First-principles data

Q: What does r²SCAN give for Al$_{2}$CS (P-3m1, trigonal)?
A: The magnetization M is 0.00 μB per atom.

Task: estimate the r²SCAN result for Zn$_{2}$Ge$_{2}$Sb$_{3}$P (C2, monoclinic).
Answer: magnetization M 0.00 μB per atom

Q: What does PBEsol give for Pb$_{3}$Zr$_{5}$O (P6$_{3}$/mcm, hexagonal)?
A: The magnetization M is 0.00 μB per atom.

Task: estimate the HSE06 result for Sr2CuSeO6 (C2/m).
Answer: magnetization M 0.00 μB per atom

Q: What does r²SCAN give for Hf$_{4}$C$_{3}$P (R-3m, rhombohedral)?
A: The magnetization M is 0.00 μB per atom.

Q: What does HSE06 give for Al$_{2}$MgO$_{4}$ spinel?
A: The magnetization M is 0.00 μB per atom.

Task: estimate the r²SCAN result for Pt$_{4}$Co (I4/mmm, tetragonal).
Answer: magnetization M 0.67 μB per atom

Q: What does r²SCAN give for NiNdGe$_{2}$ (Cmcm, orthorhombic) (remark: 4f moments left out)?
A: The magnetization M is 0.00 μB per atom.

Task: estimate the r2SCAN+rVV10 result for MnC4H2N8·6H2O (P-1) (remark: the magnetic order is undecided).
Answer: magnetization M 0.15 μB per atom

Task: estimate the HSE06 result for Li4Fe3AlO8 (R-3m).
Answer: magnetization M 0.94 μB per atom

Q: What does r2SCAN+rVV10 give for HgMgTe$_{2}$ (I-42d, tetragonal)?
A: The magnetization M is 0.00 μB per atom.

Task: estimate the r2SCAN+rVV10 result for T2-MgAl2C2 (P-3m1).
Answer: magnetization M 0.00 μB per atom

Task: estimate the HSE06+D3 result for CoBaSiO$_{4}$ (P6$_{3}$, hexagonal).
Answer: magnetization M 0.00 μB per atom

Task: estimate the r²SCAN result for SnHgRb$_{2}$Te$_{4}$ (I-42m, tetragonal).
Answer: magnetization M 0.00 μB per atom

Q: What does r²SCAN give for Co$_{4}$Nb$_{4}$Si$_{7}$ (I4/mmm, tetragonal)?
A: The magnetization M is 0.00 μB per atom.

Task: estimate the r²SCAN result for Ga$_{2}$FeZr$_{6}$ (P-62m, hexagonal).
Answer: magnetization M 0.00 μB per atom

Task: estimate the PBEsol result for GaNiV (P6$_{3}$/mmc, hexagonal).
Answer: magnetization M 0.00 μB per atom

Q: What does r2SCAN+rVV10 give for RbHgAs (P63/mmc)?
A: The magnetization M is 0.00 μB per atom.

Q: What does r²SCAN give for Ti5Nb3 (Pmm2)?
A: The magnetization M is 0.00 μB per atom.

Task: estimate the r²SCAN result for HfNi5 (F-43m).
Answer: magnetization M 0.25 μB per atom

Q: What does r2SCAN+rVV10 give for Li(NH3)BH4 (Pnma)?
A: The magnetization M is 0.00 μB per atom.

Q: What does r²SCAN give for TbCoSn2 (P2_1/m) (remark: 4f moments left out)?
A: The magnetization M is 0.00 μB per atom.

Q: What does r²SCAN give for SmRh2Ge2 (I4/mmm) (remark: 4f moments left out)?
A: The magnetization M is 0.00 μB per atom.

Experimentally, Sn2Fe3 (R-3m) has a net moment of 1.18 μB/atom (roughly, at 5 K).
Q: What does r²SCAN give for kagome Sn$_{2}$Fe$_{3}$?
A: The magnetization M is 1.47 μB per atom.